Calculated properties

We ran PBE0 on double perovskite Ba<sub>2</sub>ScNbO<sub>6</sub> (Fm-3m) and found that its calculated band gap is 4.96 eV. When Pb<sub>3</sub>Zn<sub>2</sub>Se<sub>5</sub> (R3m) (under biaxial strain of +2% in the (0001) plane, other dimensions fixed) is calculated with r²SCAN+rVV10, the calculated direct band gap is 1.100 eV. We ran DFT-r2SCAN on SrCaNi<sub>2</sub>Zn (Imm2) (remark: without LO-TO splitting) and found that its highest Γ-point phonon frequency is 220 1/cm. We ran DFT-HSE06 on rutile RuO<sub>2</sub> (+5.4% shear deformation between [110] and [001]) and found that its calculated band gap is 0.00 eV. When unstrained RuO2 (P42/mnm) is measured, the band gap is 0 eV (a metal, no gap).